Simulation summary

With PBE0@PBE, we obtain for BaPbZr2O6 in P4/mmm a calculated band gap of 5.6 eV.
Calculations on BaAg2Ga in R-3m (+1.5% biaxial strain in the (0001) plane, other dimensions held) with LDA yield a density of states within about 0.2 eV of the Fermi level of 0.559 states/eV per atom.
With PBEsol, we obtain for Hg₂La in P6/mmm (ε_biax = -2% in the (0001) plane) a lowest optical phonon at the zone centre (negative if imaginary) of 46.96 cm⁻¹.
Calculations on PtNbSe₂Te₂ in P2/m with PBE+D3(BJ) yield a formation energy of -0.3 eV per atom.
With PBEsol, we obtain for PtCo₂Nb in P4/mmm (-2% uniaxial strain parallel to [110]) a lattice constant a of 3.754 Å, a lattice constant c of 3.613 Å, a density of 13.23 g/cm³, a mean distance to the nearest neighbour of 2.605 Å, a shortest distance from Pt to its first shell of neighbours of 2.605 Å and a longest distance from Pt to its first shell of neighbours of 2.685 Å.
With WC, we obtain for WTiO₅ in Cc a calculated smallest direct gap of 2.141 eV.
With LDA (VWN), we obtain for WTaSe3Te in P3m1 (-2.4% uniaxial strain along [11-20]) a density of states within about 0.2 eV of the Fermi level of 0.692 states/eV per atom.
In the lab, WS2 (P63/mmc) shows a volume of 17.68 Å³/atom (diffraction). Calculations on 2H-WS2 in P63/mmc with rVV10 yield a volume of 19 Å³ per atom.